We ran HSE06 on tetragonal AgSc2AsSe2 (I-4m2) (in the unit cell of AgGa2AsSe2) and found that its calculated lowest direct band-gap energy E_dir is 2.026 eV. We ran LC-ωPBE on tetragonal Al2AsBi (I-42d) and found that its calculated lowest direct band-gap energy E_dir is 5.499 eV. Experimentally, Cs2HgSe2 (Pbam) has an optical gap of 3.0 eV (at an unstated temperature, by diffuse reflectance, on a powder). We ran HSE06 on tetragonal Cs2HgSe2 (I4/mmm) and found that its calculated lowest direct band-gap energy E_dir is 2.723 eV. When SnC2O4 (C2/c) is calculated with HSE06, the calculated lowest direct band-gap energy E_dir is 3.821 eV. When rhombohedral Mg2Hg3Se3Te2 (R3m) (-3% biaxial strain parallel to (0001)) is calculated with B3PW91, the calculated lowest direct band-gap energy E_dir is 0.327 eV. When cubic Mg6GeO8 (Fm-3m) is calculated with HSE06, the calculated lowest direct band-gap energy E_dir is 6.192 eV. We ran r2SCAN on tetragonal Ti4Ni4In2SbAs (I-4) and found that its calculated lowest direct band-gap energy E_dir is 0.548 eV. We ran MN12-SX on monoclinic HfZrS2Se2 (Cm) (+2% strain applied along the [010] axis) and found that its calculated lowest direct band-gap energy E_dir is 1.631 eV.